Computed values

At the GGA-PBE level, AlIn₅P₆ (P3m1) shows a unit cell dimension a of 4.159 Å and a lattice parameter c of 20.39 Å.

At the GGA-PBE level, a neutral Ge vacancy (site 5 of 6) in Ge₆Si (C2/m) (42-atom cell) shows an average displacement of first-nearest-neighbor atoms away from the defect site of -0.323 Å and a largest displacement of a host atom of 0.392 Å.

According to PW91, CdCu₂Zr (110) (Fm3̄m) (6.8 Å film) (remark: doubtful: it includes the strain energy of another functional's geometry) has an E_surf of 1.6 J m⁻².

At the RPBE level, Pb₅SSe₄ (110) (I4/mmm) (12.1 Å film) shows an electron affinity χ of 3.2 eV.

According to revPBE, an atomically thin sheet of Ge₈Te₅Se₃ (remark: doubtful: it includes the strain energy of another functional's geometry) has a mixing enthalpy ΔH_mix with respect to GeTe and GeSe in the same 2D structure of 5.330 meV per atom.

At the DFT-LDA level, alpha-PtTi (100) (11.4 Å film) shows a density of states N(E) averaged over approximately E_F ± 0.2 eV of 1.021 states/eV per atom.

According to GGA-PBE, a neutral As vacancy (next to 4 In) in GaInAs₂ (P3m1) (32-atom cell) (remark: doubtful) has a total magnetic moment per cell of 0.219 μB and a highest spin moment of any atom of 0.014 μB.

At the LDA+U level, SnTiO₄ (P6₃mc) (remark: doubtful: it includes the strain energy of another functional's geometry) shows a TiO₂–SnO₂ mixing energy (P63/mmc endmembers as reference) of -33.03 meV per atom.

At the GGA-PBE level, ThCr2Si2-type Pd₂LaAs₂ shows a unit cell dimension a of 4.352 Å and a lattice parameter c of 10.51 Å.

At the GGA-PBE level, In₃ScSi₄O₁₄ (C2) (remark: doubtful: it includes the strain energy of another functional's geometry) shows an In₂Si₂O₇–Sc₂Si₂O₇ mixing energy (C2/m endmembers as reference) of 2.227 meV per atom.

According to optB88-vdW, Mo₃NbS₈ (Pmm2) (remark: doubtful) has a density of states N(E) averaged over approximately E_F ± 0.4 eV of 0.237 states/eV per atom.

According to DFT-LDA, NiCoGe₂ (010) (Pmc2₁) (5.9 Å film) has a WF of 4.4 eV.

According to GGA-PBE, Fe4Ni3 (C2/m) has a magnetic moment of 1.7 μB/atom.

According to MACE-MPA-0 (machine-learned potential), a neutral C vacancy in NbTiCN (P4/mmm) (32-atom cell, from the pure elements) has a formation enthalpy of 0.7 eV.

According to r²SCAN, As replacing Ge (site 7 of 8) in Ge₂Si (Pm) (1 in 16) has a unit cell dimension a of 5.559 Å, a unit-cell edge length b of 3.989 Å, a lattice parameter c of 11.81 Å, an average nearest-neighbor distance at the 4-coordinate dopant site of 2.463 Å and a change in cell volume per atom of 0.330 %.

At the SCAN level, a neutral Bi-on-Cu antisite in BiSnCu₂ (P6̄m2) (32-atom cell, from the pure elements) (remark: doubtful: it includes the strain energy of another functional's geometry) shows a formation enthalpy of 1.7 eV.

According to GGA-PBEsol, a neutral O vacancy (next to 3 Mg and 3 Zn) in Zn₂Mg₃O₅ (C2/m) (30-atom cell) has an average displacement of first-nearest-neighbor atoms away from the defect site of -0.059 Å and a largest displacement of a host atom of 0.262 Å.

According to GGA-PBEsol, Zn₄Mg₁₂Te₁₅I (R3m) has a unit cell dimension a of 17.97 Å and a lattice parameter c of 11.08 Å.

Experimentally, SiO2 (amorphous) has an electron affinity of 0.9 eV (298 K). According to GGA-PBEsol, a (010)-oriented surface of SiO₂ (silicon(IV) oxide) (Cc) (13.1 Å film) has an electron affinity χ of 4.9 eV.

At the mBJ level, AgMg2GaS4 (Pmn21) shows an effective mass of electrons of 0.32 m_e.

At the GFN1-xTB (tight binding) level, CuAu-ordered AlGaAs₂ shows a G_Hill of 29.14 GPa, an isotropic Young's modulus in the Voigt–Reuss–Hill (VRH) scheme of 75.53 GPa, a Poisson's ratio ν_H in the Hill approximation of 0.296, a longitudinal wave speed c_L in a polycrystal of 4.734 km/s, a polycrystalline shear wave velocity of 2.548 km/s and an elastic-constant Debye temperature T_D of 298.6 K.

Measurements on CsBr (Pm-3m) find a shear modulus of 8.9 GPa (polycrystal, 293 K, Hill average computed from single-crystal elastic constants) and a Poisson's ratio of 0.27 (isotropic value compiled from measured elastic data). Measurements on CsBr (cubic, Pm-3m) find a Young's modulus of 23 GPa (polycrystal, 293 K). According to PBE+D4, rock-salt CsBr (Fm-3m) has a G_Hill of 5.31 GPa, an isotropic Young's modulus in the Voigt–Reuss–Hill (VRH) scheme of 13.82 GPa, a c11 of 28.06 GPa, a c12 of 3.33 GPa, a c44 of 2.77 GPa and a Poisson's ratio ν_H in the Hill approximation of 0.301.

At the WC level, In₄As₂PSb (P4̄2m) shows a calculated bandgap of 0.0 eV.

According to rSCAN, Nb₂Zr₂TiHfN₆ (Amm2) has a density of states N(E) averaged over approximately E_F ± 0.4 eV of 0.401 states/eV per atom.